Calculated properties

Within PBEsol, Mg2BeS3 (Cc) (under +4.5% shear between [010] and [001]) (remark: without LO-TO splitting) is found to have a highest optical phonon frequency at Γ of 529 cm-1.
Na3H2F (P-3m1) was studied in r2SCAN (remark: without LO-TO splitting), where its highest optical phonon frequency at Γ equals 956 cm-1.
As measured, unstrained BN (hexagonal, AA' stacking, P63/mmc) has a highest zone-centre phonon of 1367 cm⁻¹ (infrared spectroscopy). BN (P-6m2) (+1.5% uniaxial strain along [0001], other dimensions held) was studied in rVV10 (remark: without LO-TO splitting), where its highest optical phonon frequency at Γ equals 1328 cm-1.
Within PET-OMat-S (machine-learned potential), Ag2HgGeS2Te2 (Fmm2) (remark: without LO-TO splitting) is found to have a highest optical phonon frequency at Γ of 317 cm-1.
RhNi2Ag3 (P4/mmm) was studied in PBEsol (remark: without LO-TO splitting), where its highest optical phonon frequency at Γ equals 239 cm-1.
Within PBEsol, TiSiP2 (Pm) (remark: without LO-TO splitting) is found to have a highest optical phonon frequency at Γ of 506 cm-1.
In the lab, unstrained CuInO2 (3-layer polytype, R-3m) shows a highest zone-centre phonon of 678 cm⁻¹ (powder, Raman). delafossite CuInO2 (R-3m) (under +2.4% shear between [0001] and [1-100]) was studied in SevenNet-0 (machine-learned potential) (remark: without LO-TO splitting), where its highest optical phonon frequency at Γ equals 642 cm-1.
Within r2SCAN, YbPdLi4 (F-43m) (remark: without LO-TO splitting) is found to have a highest optical phonon frequency at Γ of 566 cm-1.